Computed values

Task: estimate the r²SCAN result for NbMnRh14 in P4/mmm, tetragonal.
Answer: volume 14 Å³ per atom

Task: estimate the r2SCAN+rVV10 result for Tl2Hg3S4 in C2/c, monoclinic.
Answer: volume 25 Å³ per atom
In the lab, it shows a volume of 25.07 Å³/atom (293 K, diffraction).

Q: What does r²SCAN give for CrPa8S17 in C2/m, monoclinic?
A: The volume is 22 Å³ per atom.

Q: What does r²SCAN give for Pt3Ga2Sn in P21/m?
A: The volume is 18 Å³ per atom.

Q: What does r2SCAN+rVV10 give for C10H8Br2CuI2N2 in C2/c, monoclinic?
A: The volume is 15 Å³ per atom.

Q: What does r²SCAN give for Nb2Ni3Ru3 in Pmmm, orthorhombic?
A: The volume is 13 Å³ per atom.

Q: What does r²SCAN give for CrAu3 in Pmmn?
A: The volume is 17 Å³ per atom.

Task: estimate the r²SCAN result for KPbGaF6 in P312, trigonal.
Answer: volume 18 Å³ per atom

Q: What does r²SCAN give for La2ZrZn in P4mm, tetragonal?
A: The volume is 27 Å³ per atom.

Task: estimate the r²SCAN result for Pd9AuZn2 in P4/mmm.
Answer: volume 15 Å³ per atom

Q: What does r²SCAN give for Fe2NiPt in I-4m2, tetragonal?
A: The volume is 13 Å³ per atom.

Task: estimate the r2SCAN+rVV10 result for MgGeSe3 in P21/m, monoclinic.
Answer: volume 26 Å³ per atom

Task: estimate the r2SCAN+rVV10 result for La6As2P3S in C2/m, monoclinic.
Answer: volume 28 Å³ per atom

Q: What does r2SCAN+rVV10 give for Cs2LiGeCl5 in Cmc21, orthorhombic?
A: The volume is 30 Å³ per atom.

Task: estimate the r2SCAN+rVV10 result for Rb2BiScTe4 in P2/m, monoclinic.
Answer: volume 36 Å³ per atom

Task: estimate the r²SCAN result for La2SnSi2 in Cmmm.
Answer: volume 26 Å³ per atom

Task: estimate the r²SCAN result for GaMo4Se8 in Imm2.
Answer: volume 21 Å³ per atom
In experiments on it, the volume is 20.20 Å³/atom (35 K, diffraction).

Q: What does r²SCAN give for Zr3Ni2Ge4 in C2/m?
A: The volume is 16 Å³ per atom.

Task: estimate the r²SCAN result for ScHf4S8 in R-3m, rhombohedral.
Answer: volume 21 Å³ per atom

Task: estimate the r²SCAN result for NbMoAl6 in P4/mmm, tetragonal.
Answer: volume 15 Å³ per atom

Q: What does r²SCAN give for Nb3CrB7 in Cmcm, orthorhombic?
A: The volume is 9 Å³ per atom.

Task: estimate the r²SCAN result for SrAg5Sn2 in Immm, orthorhombic.
Answer: volume 23 Å³ per atom

Q: What does r2SCAN+rVV10 give for CaCe2Se4 in I-42d?
A: The volume is 26 Å³ per atom.

Task: estimate the r2SCAN+rVV10 result for NaTcBr5 in C2/c, monoclinic.
Answer: volume 28 Å³ per atom

Q: What does r²SCAN give for AmI3O9 in P21/c?
A: The volume is 15 Å³ per atom.
Experiment gives it a volume of 15.39 Å³/atom (203 K, diffraction).

Q: What does r2SCAN+rVV10 give for RbCoNpSe3 in P21/m?
A: The volume is 29 Å³ per atom.

Task: estimate the r²SCAN result for CuVO3 in Im-3, cubic.
Answer: volume 9 Å³ per atom

Task: estimate the r²SCAN result for SrLa5Mg6 in Immm, orthorhombic.
Answer: volume 32 Å³ per atom

Task: estimate the r²SCAN result for ordered Mg2.5Zn0.5Ga2 in P4/mmm, tetragonal.
Answer: volume 18 Å³ per atom

Task: estimate the r²SCAN result for PdGaF5 in Immm.
Answer: volume 13 Å³ per atom

Task: estimate the r²SCAN result for Y3Ni2Ag in P4/mmm, tetragonal.
Answer: volume 21 Å³ per atom

Q: What does r²SCAN give for BaSnF4 in Cmcm?
A: The volume is 21 Å³ per atom.